Calculations on the (110) surface of tetragonal FeCo5Al4 (P4/mmm, no. 123) (4.0 Å thick film) with HSE06 yield a calculated electronic band gap of 0.00 eV. Calculations on the (001) surface of triclinic Pb5Sn2S7 (P-1, no. 2) (9.2 Å thick film) with HSE12s yield a calculated electronic band gap of 1.10 eV. With HSE06, we obtain for tetragonal V3Mo4 (I4/mmm, no. 139) a calculated electronic band gap of 0.00 eV. With LDA, we obtain for the (100) surface of triclinic Cu8GaAl2 (P-1, no. 2) (10.6 Å thick film) a calculated electronic band gap of 0.00 eV. With N12, we obtain for the (11-20) surface of rhombohedral RbLaSe2 (R-3m, no. 166) (17.6 Å thick film) a calculated electronic band gap of 1.95 eV. Calculations on the (100) surface of tetragonal Na4OI2 (I4/mmm, no. 139) (11.6 Å thick film) with optB86b-vdW yield a calculated electronic band gap of 1.99 eV. Calculations on the (100) surface of tetragonal Y2PdGe2 (P4/mbm, no. 127) (6.8 Å thick film) with HSE06 yield a calculated electronic band gap of 0.00 eV. Calculations on tetragonal U2Rh2In (P4/mbm, no. 127) with HSE06 yield a calculated electronic band gap of 0.00 eV. In the lab, it shows a band gap of 0 eV (a metal, no gap). Calculations on the (110) surface of RhCoZnSn (F-43m) (8.6 Å film) with r2SCAN yield a calculated electronic band gap of 0.00 eV. With r2SCAN, we obtain for the (010) surface of HfIrAl2 (Cmcm) (19.1 Å film) a calculated electronic band gap of 0.00 eV. Calculations on the (111) surface of L12 TaRh3 (4.4 Å thick film) with r2SCAN yield a calculated electronic band gap of 0.00 eV. Calculations on the (001) surface of monoclinic CdGa2SnO6 (C2/c, no. 15) (8.3 Å thick film) with LDA yield a calculated electronic band gap of 0.68 eV. With HSEsol, we obtain for the (311) surface of IrSn2 (Fm-3m) (7.7 Å film) a calculated electronic band gap of 0.00 eV. Experiment gives bulk IrSn2 (Fm-3m) a band gap of 0 eV (a metal, no gap). Calculations on the (010) surface of monoclinic BaLaCuS3 (P21/m, no. 11) (6.1 Å thick film) with HSE12s yield a calculated electronic band gap of 1.94 eV. Calculations on the (100) surface of tetragonal AlBN2 (P-4m2, no. 115) (9.8 Å thick film) with LAK yield a calculated electronic band gap of 2.76 eV. Calculations on the (110) surface of AuInSn (F-43m) (9.3 Å film) with HSEsol+SOC yield a calculated electronic band gap of 0.00 eV. With HSE06+D3, we obtain for an ultrathin sheet of trigonal Li2HfBr6 (P-31m, no. 162) (2 ML) a calculated electronic band gap of 4.53 eV. Calculations on the (100) surface of PbCd4Te5 (Imm2) (6.9 Å film) with HSE06 yield a calculated electronic band gap of 1.83 eV. With BEEF-vdW, we obtain for a (100)-oriented slab of Co3PtNi2 (~11 Å thick, indexed on the ordered crystal's axes, outermost Ni replaced by Pd) a calculated electronic band gap of 0.00 eV. With HSE12, we obtain for Sc3MoN4 (P2/c) a calculated electronic band gap of 0.00 eV. With PBEsol, we obtain for the (010) surface of monoclinic CuGaSTe (Cc, no. 9) (8.0 Å thick film) a calculated electronic band gap of 1.21 eV. Calculations on the (100) surface of YFe2BSi (I4mm) (5.6 Å film) with HISS yield a calculated electronic band gap of 0.00 eV. Calculations on the (100) surface of Ag2HgGeSe4 (I-42m) (11.8 Å film) with HSE06 yield a calculated electronic band gap of 1.48 eV. With HSE06, we obtain for the (100) surface of orthorhombic Ag2AlF5 (Immm, no. 71) (9.2 Å thick film) a calculated electronic band gap of 3.64 eV.